{"compound": "Na5AgAs2S8", "space_group": "Pm", "method": "M08-HX", "calculated VBM–CBM gap [eV]": 5.15}
{"compound": "(100) MnFeAl2 surface", "space_group": "I-4m2", "system": "film thickness 3.6 Å", "method": "HSE06", "calculated VBM–CBM gap [eV]": 0.00}
{"compound": "Ta2MoCrN4", "space_group": "P-6m2", "method": "PBEsol", "calculated VBM–CBM gap [eV]": 0.00}
{"compound": "Ag3BrI2", "space_group": "Imm2", "method": "TASK", "calculated VBM–CBM gap [eV]": 2.74}
{"compound": "Zr4Se7S", "space_group": "R3m", "method": "GW (G0W0@r2SCAN)", "calculated VBM–CBM gap [eV]": 0.77}
{"compound": "NaCl-type LaN", "method": "evGW@r2SCAN", "calculated VBM–CBM gap [eV]": 0.42}
{"compound": "SrSnS2", "space_group": "P2_1/m", "method": "r2SCAN+D3(BJ)-ATM", "calculated VBM–CBM gap [eV]": 0.46}
{"compound": "Sr2OTe", "space_group": "Cmcm", "method": "r2SCAN+D3(BJ)-ATM", "calculated VBM–CBM gap [eV]": 2.06}
{"compound": "(110) Pt8Ge surface", "space_group": "I4/mmm", "system": "film thickness 11.7 Å", "method": "PBEsol", "calculated VBM–CBM gap [eV]": 0.00}
{"compound": "Mg2Si", "space_group": "Pnma", "system": "(001) surface, 8.0 Å film", "method": "HSE06", "calculated VBM–CBM gap [eV]": 0.00, "experimental value": "bulk Mg2Si (Fm-3m): band gap = 0.77 eV (extrapolated to 0 K)"}
{"compound": "ZnO", "space_group": "I4/m", "method": "PBEsol", "calculated VBM–CBM gap [eV]": 1.06, "experimental value": "ZnO (phase not stated): band gap = 3.2 eV (probably optical gap)"}
{"compound": "Mg2Au9", "space_group": "C2/m", "system": "(001) surface, 12.4 Å film", "method": "HSE06", "calculated VBM–CBM gap [eV]": 0.00}
{"compound": "YGaSe2", "space_group": "R-3m", "system": "(11-20) surface, 10.1 Å film", "method": "PBEsol", "calculated VBM–CBM gap [eV]": 0.18}
{"compound": "Rb2K4SbBi", "space_group": "Amm2", "method": "r2SCANh", "calculated VBM–CBM gap [eV]": 0.69}
{"compound": "AgAu3Hg4SeS3", "space_group": "P1", "method": "r2SCANh", "calculated VBM–CBM gap [eV]": 1.10}
{"compound": "Sn3Si2", "space_group": "R3m", "method": "HSE06", "calculated VBM–CBM gap [eV]": 0.15}
{"compound": "Pb4CdTe5", "system": "(100) film, about 8 Å thick ({322} on the underlying cubic axes)", "method": "HISS", "calculated VBM–CBM gap [eV]": 0.92}
{"compound": "(110) La2RhPdGe4 surface", "space_group": "Amm2", "system": "film thickness 4.6 Å", "method": "HSE06", "calculated VBM–CBM gap [eV]": 0.00}
{"compound": "K2LaReN4", "space_group": "I-4", "method": "LDA", "calculated VBM–CBM gap [eV]": 1.86}
{"compound": "Cs2TlVSe4", "space_group": "I-42m", "method": "r2SCAN+D3(BJ)", "calculated VBM–CBM gap [eV]": 1.80}
{"compound": "Co3PtNi2", "space_group": "C2/m", "method": "HSE06", "calculated VBM–CBM gap [eV]": 0.00}
{"compound": "RhTeBr", "space_group": "P3m1", "system": "2D sheet, 1 layer thick", "method": "HISS", "calculated VBM–CBM gap [eV]": 2.84}
{"compound": "(110) AuCuSi surface", "space_group": "F-43m", "system": "film thickness 8.1 Å", "method": "r2SCAN+rVV10+SOC", "calculated VBM–CBM gap [eV]": 0.00}
{"compound": "L12 Fe3Ni", "space_group": "Pm-3m", "system": "(111) surface, 8.0 Å film", "method": "rVV10", "calculated VBM–CBM gap [eV]": 0.00}
{"compound": "(110) KLiZnO2 surface", "space_group": "C2/m", "system": "film thickness 9.4 Å", "method": "HISS", "calculated VBM–CBM gap [eV]": 3.72}
{"compound": "(110) Hf4RuZn3 surface", "space_group": "P4/mmm", "system": "film thickness 11.5 Å", "method": "r²SCAN", "calculated VBM–CBM gap [eV]": 0.00}
{"compound": "NbNiSn", "space_group": "F-43m", "method": "PBEsol", "calculated VBM–CBM gap [eV]": 0.00}
{"compound": "Ca2Al3", "space_group": "Fdd2", "method": "LDA", "calculated VBM–CBM gap [eV]": 0.00}
{"compound": "(100) CeAu4Zn2 surface", "space_group": "I4/mmm", "system": "film thickness 3.5 Å", "method": "HSE06", "calculated VBM–CBM gap [eV]": 0.00}
{"compound": "(110) Ti2MoSb surface", "space_group": "P4/mmm", "system": "film thickness 12.0 Å", "method": "HSE06", "calculated VBM–CBM gap [eV]": 0.00}
{"compound": "Ta3NbIr5", "space_group": "Imm2", "method": "PBEsol+DMFT", "calculated VBM–CBM gap [eV]": 0.00}
{"compound": "Sn2Ge3C", "space_group": "Imm2", "method": "HISS", "calculated VBM–CBM gap [eV]": 0.00}